Q: What does HSE06+D3 give for a 2D sheet of ZrSe2 (zirconium(IV) selenide) in P-6m2, no. 187 (3-layer slab) (remark: doubtful)?
A: The conduction band minimum below the vacuum level is 5.5 eV.
In the lab, ZrSe2 (P-3m1) shows an electron affinity of 5.02 eV ((001) face, photoemission threshold minus known band gap).

Q: What does HSE give for a neutral scandium-on-nickel antisite in ScCo2NiC in P4/mmm, no. 123 (calculated in a cell of 30 atoms)?
A: The D(E) averaged from about 0.4 eV below to about 0.4 eV above EF is 0.253 states/eV per atom.

Q: What does rVV10 give for Hf2Zr2SnS10 in C2/m, no. 12?
A: The lowest optical-branch frequency at the BZ center (negative for an imaginary mode) is 33.94 cm⁻¹.

Q: What does r²SCAN give for the neutral selenium vacancy (site 5 of 5) in ordered CdS0.1Se0.5Te0.4 in P1, no. 1 (calculated in a cell of 40 atoms)?
A: The mean radial shift ⟨Δr⟩ of the defect's first neighbours (negative if inward) is -0.242 Å and the maximum host-atom displacement is 0.851 Å.